Calculated properties

| Crystal | Space group | Case | Functional | Remark | Result | measured |
|---|---|---|---|---|---|---|
| LiCo3C | Pm-3m | in the ferromagnetic phase | DFT (PBEsol) | - | mean atomic volume 9.9 Å³ per atom | - |
| CaZn2Sb2 | P-3m1 | at 1 gigapascals | DFT (PBEsol) | - | density of states N(E) averaged over approximately E_F ± 0.2 eV 0.050 states/eV per atom | - |
| ordered In0.75Ga0.25P | I-43m | - | DFT (PBEsol) | - | density of states N(E) averaged over approximately E_F ± 0.2 eV 0.367 states/eV per atom | - |
| ordered Ta0.5Nb0.5O2 | P21/c | ε = +3% along [100], all other strain components zero | DFT (PBE) | - | density of states N(E) averaged over approximately E_F ± 0.4 eV 0.440 states/eV per atom | - |
| Nb2C | P-3m1 | - | DFT (PBEsol) | - | mean atomic volume 13.8 Å³ per atom | - |
| Y6AlC2Pb | P4/mmm | - | revPBE | doubtful: it includes the strain energy of another functional's geometry | enthalpy of formation -0.54 eV/atom | - |
| Co2C | Pnnm | +1.2% biaxial strain in the (001) plane | PET-OMAD-S (machine-learned potential) | - | E_strain 3.462 meV atom⁻¹; ⟨σ_∥⟩ (tension positive) 5.103 GPa | - |
| AlB3N2Sb2 | P3m1 | - | DFT (PBEsol) | - | density of states N(E) averaged over approximately E_F ± 0.2 eV 0.155 states/eV per atom | - |
| ordered In0.5Ga0.5AlSe3 | R3 | - | MACE-MPA-0 (machine-learned potential) | - | second-order elastic constant C44 16.54 GPa; ν (Hill average) 0.346; longitudinal sound velocity v_l (polycrystalline) 4.184 km/s; polycrystalline transverse sound velocity 2.030 km/s; Debye temperature Θ_D from the average sound velocity 240.7 K | - |
| rocksalt AlN | - | uniaxially strained by -1% along [111] | SevenNet-l3i5 (machine-learned potential) | - | mean atomic volume 8.3 Å³ per atom | unstrained AlN (P63mc): volume = 10.43 Å³/atom (diffraction) |
| B20 NiSi | P213 | - | MACE-MPA-0 (machine-learned potential) | - | mean atomic volume 11.2 Å³ per atom | NiSi (Pnma): volume = 12.09 Å³/atom (diffraction) |
| V | Im-3m | - | DFT-LDA | - | mean atomic volume 12.6 Å³ per atom | volume = 13.88 Å³/atom (diffraction) |
| SnSi7C8 | R3m | - | DFT (PBE) | - | mean atomic volume 11.2 Å³ per atom | - |
| HfMoO5 | I4mm | - | CHGNet 0.3.0 (machine-learned potential) | - | mean atomic volume 19.4 Å³ per atom | - |
| ordered Ga0.5Al0.25In0.25As0.75Sb0.25 | Pmm2 | - | DFT (PBEsol) | - | mean atomic volume 25.4 Å³ per atom | - |
| CoNi2Si6 | Immm | - | SCAN | doubtful: it includes the strain energy of another functional's geometry | enthalpy of formation -0.41 eV/atom | - |